{"compound": "gahnite (Al2O4Zn)", "system": "ε_biax = +3.6% in the (111) plane, all other strains zero", "method": "GLLB-SC", "me* [m_0]": 0.38}
{"compound": "orthorhombic Pt-Cu compound Pt3Cu5", "space_group": "Cmmm", "method": "EAM (force field)", "lowest q = 0 optical phonon frequency ν_opt (minus sign if imaginary) [cm^-1]": 62.60}
{"compound": "cubic cadmium oxide (CdO)", "space_group": "Fm-3m", "system": "ε_biax = +1% in the (001) plane", "method": "HSE", "average volume per atom [A^3/atom]": 13.1, "measured": "unstrained CdO (Fm-3m): volume 12.94 Å³/atom (diffraction)"}
{"compound": "MoSbBi", "space_group": "C2/m", "method": "HSE", "remark": "doubtful: it includes the strain energy of another functional's geometry", "heat of formation [eV per atom]": 0.09}
{"compound": "orthorhombic W-Pd-Pt compound W2Pd3Pt3", "space_group": "C222", "method": "GGA-PBEsol", "θD from the mean sound velocity [K]": 354.5}
{"compound": "trigonal CNSi2Ti4", "space_group": "P-3m1", "method": "MS1", "heat of formation [eV per atom]": -0.99}
{"compound": "tetragonal AsCdPPd5Y", "space_group": "P4mm", "method": "MACE-MPA-0 (machine-learned potential)", "average volume per atom [A^3/atom]": 17.0}
{"compound": "tetragonal silver copper hafnium selenide (AgCu2HfSe4)", "space_group": "I-42m", "method": "SevenNet-l3i5 (machine-learned potential)", "average volume per atom [A^3/atom]": 24.7}
{"compound": "monoclinic niobium copper telluride (NbCuTe2)", "space_group": "P21/m", "method": "HSE", "theoretical band gap Eg [eV]": 0.00}
{"compound": "tetragonal Ir-Rh-Cd compound IrRh6Cd", "space_group": "P4/mmm", "method": "r²SCAN", "remark": "doubtful: the average over energy may be far from the value at the Fermi level itself, and can even change the other way", "density of states N(E) averaged over approximately EF ± 0.2 eV [states/eV per atom]": 0.982}
{"compound": "monoclinic Pb5S5Se2Zn2", "space_group": "Cm", "method": "SevenNet-l3i5 (machine-learned potential)", "compression modulus [GPa]": 28}
{"compound": "NiAs-type MgS", "space_group": "P63/mmc", "method": "G0W0+BSE", "n_BSE(589 nm)": 2.463, "measured": "MgS (Fm-3m): refractive index 2.268 (at 589 nm, 298 K)"}
{"compound": "triclinic C6H2B2Cl2O4", "space_group": "P-1", "system": "pressurized to 2 GPa", "method": "HSE06+D3", "remark": "doubtful", "hole effective mass (harmonic mean over directions) [m_0]": 1.565}
{"compound": "tetragonal hafnium osmium zinc germanide (HfOs4Zn2Ge)", "space_group": "P4/mmm", "method": "GGA-PBEsol", "compression modulus [GPa]": 248}
{"compound": "Sn4SO7", "space_group": "R3", "system": "+3% shear strain between [0001] and [1-100]", "method": "r2SCANh", "theoretical band gap Eg [eV]": 1.47}
{"compound": "tetragonal Ac2HfN2S2", "space_group": "I4/mmm", "system": "ε_[001] = +3%, uniaxial", "method": "HSE", "average transverse strain [%]": -0.324}